HSE06 predicts that the Sc-Pt-Cu-In compound ScPtCuIn in F-43m, cubic (same cell size and shape as ScPtPdIn) (remark: without LO-TO splitting) has a highest optical phonon frequency at Γ of 217 cm^-1.
PBEsol predicts that lead monoxide in P213, cubic (remark: without LO-TO splitting) has a highest optical phonon frequency at Γ of 388 cm^-1.
PBEsol predicts that Au2HgSiS3Te in Cm, monoclinic ((001) plane strained biaxially by +1.5%) (remark: without LO-TO splitting) has a highest optical phonon frequency at Γ of 495 cm^-1.
HSE06 gives palladium nickel arsenide (PdNiAs) in P-62m, hexagonal (remark: without LO-TO splitting) a highest optical phonon frequency at Γ of 255 cm^-1.
MACE-MPA-0 (machine-learned potential) predicts that the Hf-Zr-Ni compound HfZrNi4 in F-43m, cubic (remark: without LO-TO splitting) has a highest optical phonon frequency at Γ of 307 cm^-1.
Stillinger-Weber (force field) predicts that Cd5S4Te in P3m1 (remark: without LO-TO splitting) has a highest optical phonon frequency at Γ of 373 cm^-1.
HSE03 predicts that platinum digermanide in Fm-3m, cubic (remark: without LO-TO splitting) has a highest optical phonon frequency at Γ of 173 cm^-1.
r2SCAN gives magnesium aluminum telluride (MgAl2Te4) in I-4, tetragonal (remark: without LO-TO splitting) a highest optical phonon frequency at Γ of 329 cm^-1.
PBEsol gives Ti2Ir in I4/mcm (remark: without LO-TO splitting) a highest optical phonon frequency at Γ of 273 cm^-1.
PBEsol predicts that In2SbAs in P3m1, trigonal (remark: without LO-TO splitting) has a highest optical phonon frequency at Γ of 203 cm^-1.
r2SCAN gives indium aluminum nitride (InAl2N3) in P-3m1, trigonal (ε_[1-100] = +2%, uniaxial) (remark: without LO-TO splitting) a highest optical phonon frequency at Γ of 722 cm^-1.
PBEsol gives CuAl3As2S2 in P-4m2, tetragonal (remark: without LO-TO splitting) a highest optical phonon frequency at Γ of 432 cm^-1.
r2SCAN predicts that ditungsten nitride in P63/mmc, hexagonal ((0001) plane strained biaxially by +0.8%) (remark: without LO-TO splitting) has a highest optical phonon frequency at Γ of 565 cm^-1.
MACE-MPA-0 (machine-learned potential) predicts that potassium thallium indium iodide (K2TlInI4) in P2/m, monoclinic (remark: without LO-TO splitting) has a highest optical phonon frequency at Γ of 106 cm^-1.
r2SCAN gives Ge5Si3 in R3m, rhombohedral (remark: without LO-TO splitting) a highest optical phonon frequency at Γ of 409 cm^-1.
When Mg2GeO4 (Fd-3m) is measured, the highest zone-centre phonon is 777 cm⁻¹ (powder, Raman). PBEsol predicts that magnesium orthogermanate in Fddd, orthorhombic (remark: without LO-TO splitting) has a highest optical phonon frequency at Γ of 769 cm^-1.
PET-OMat-S (machine-learned potential) gives Ga3PAsSb in C222, orthorhombic (remark: without LO-TO splitting) a highest optical phonon frequency at Γ of 319 cm^-1.
PBEsol gives the Mn-Au-Ga compound MnAu2Ga in Fm-3m, cubic (remark: without LO-TO splitting) a highest optical phonon frequency at Γ of 171 cm^-1.
PET-OMat-S (machine-learned potential) predicts that Ba2LaRuO6 in R-3 (+2% uniaxial strain along [11-20], other dimensions held) (remark: not the ground state; without LO-TO splitting) has a highest optical phonon frequency at Γ of 684 cm^-1.
r2SCAN gives Mg4BiAsN6 in Cm (on the lattice of Mg4BiSbN6) (remark: without LO-TO splitting) a highest optical phonon frequency at Γ of 735 cm^-1.
r²SCAN+D3(BJ) gives GaCl2I in C2/m, monoclinic (at 4.5 GPa) (remark: without LO-TO splitting) a highest optical phonon frequency at Γ of 430 cm^-1.
PET-OMat-S (machine-learned potential) gives cesium copper telluride (CsCuTe) in P-6m2, hexagonal (remark: without LO-TO splitting) a highest optical phonon frequency at Γ of 147 cm^-1.
In the lab, unstrained NiWO4 (monoclinic wolframite, P2/c) shows a highest zone-centre phonon of 892 cm⁻¹ (single crystal, 300 K, polarized Raman scattering). PBEsol gives wolframite nickel(II) tungstate (+3% (100) biaxial strain, out-of-plane dimension fixed) (remark: not the ground state; without LO-TO splitting) a highest optical phonon frequency at Γ of 799 cm^-1.
r2SCAN gives the W-Ir-Ni compound WIr2Ni in I4/mmm, tetragonal (remark: without LO-TO splitting) a highest optical phonon frequency at Γ of 230 cm^-1.